1. Cr₅B₃ [No. 140]: DFT (PBEsol) E_f -0.47 eV per atom; vs experiment: formation enthalpy = -248.9 kJ/mol (tetragonal, 298 K)
2. alpha-dicobalt silicide: r2SCAN+D4 μ_spin(Co) 1.06 μ_B
3. cubic barium tin oxide [No. 221]: HSEsol modulus of elasticity in shear (isotropic) 108 GPa, Young's modulus of a randomly oriented polycrystal 269 GPa, aggregate Poisson's ratio 0.241, stiffness matrix element C11 319 GPa, stiffness matrix element C12 99.5 GPa, stiffness matrix element C13 99.5 GPa; vs experiment: shear modulus = 99.9 GPa (ceramic, 298 K, 95% dense), Young's modulus = 244 GPa (powder, ultrasonic pulse-echo), Poisson's ratio = 0.22 (cubic, ceramic, 298 K, about 95% dense, derived from measured E and G)
4. CeCu2Si2 [I4/mmm]: DFT (r2SCAN) atomization energy per atom 4.84 eV per atom
5. CuMg₂ [No. 70]: revTPSS volume 17.7 Å³ per atom; vs experiment: volume = 18.22 Å³/atom (diffraction)
6. ErFeO₃ orthoferrite, on the r2SCAN+D3 structure: hybrid DFT (HSE06) (remark: on the structure from r²SCAN+D3) optical dielectric constant 4.96
7. wurtzite AlN [P63mc]: r2SCAN0 total (electronic + ionic) dielectric constant 7.8; vs experiment: static permittivity = 8.8 (298 K)
8. orthorhombic calcium metatantalate, on the r2SCAN structure: r2SCAN with independent particles and r2SCAN's gap, at long wavelengths optical refractive index 2.17, Δn 0.0970